First-principles data

1. MoCo2B4 (No. 71): DFT (r2SCAN) volume 8 Å³/atom [observed: volume 8.34 Å³/atom (diffraction)]
2. RuSi2 (No. 64): DFT (r2SCAN) volume 14 Å³/atom
3. GeSb4Se7 (No. 164): r2SCAN+D4 volume 26 Å³/atom
4. SrCaTbBiO6 (No. 2): r2SCAN+rVV10 volume 14 Å³/atom
5. NpRh2Cu (P4/mmm): DFT (r2SCAN) volume 16 Å³/atom
6. Sr2Eu2In2N (No. 141): r2SCAN+rVV10 volume 28 Å³/atom
7. AgZn2O(BO3) (P21/c): DFT (r2SCAN) volume 14 Å³/atom
8. TiSi2-type titanium digermanide: DFT (r2SCAN) volume 16 Å³/atom [observed: volume 15.97 Å³/atom (diffraction)]
9. GeSeS (No. 14): DFT (r2SCAN) volume 27 Å³/atom
10. Cs2AgNbSe4 (No. 70): r2SCAN+rVV10 volume 35 Å³/atom [observed: volume 34.89 Å³/atom (diffraction)]
11. NaTiBO4 (No. 82): DFT (r2SCAN) volume 13 Å³/atom
12. LaSc3Se6 (P21/m): r2SCAN+rVV10 volume 24 Å³/atom
13. DyCu4Ga8 (No. 139): DFT (r2SCAN) volume 15 Å³/atom
14. Ba2Hg5Sn3 (No. 72): r2SCAN+rVV10 volume 29 Å³/atom
15. Ga2AlAsTe3 (No. 1): DFT (r2SCAN) volume 29 Å³/atom
16. Mo3B4 (No. 71): DFT (r2SCAN) volume 10 Å³/atom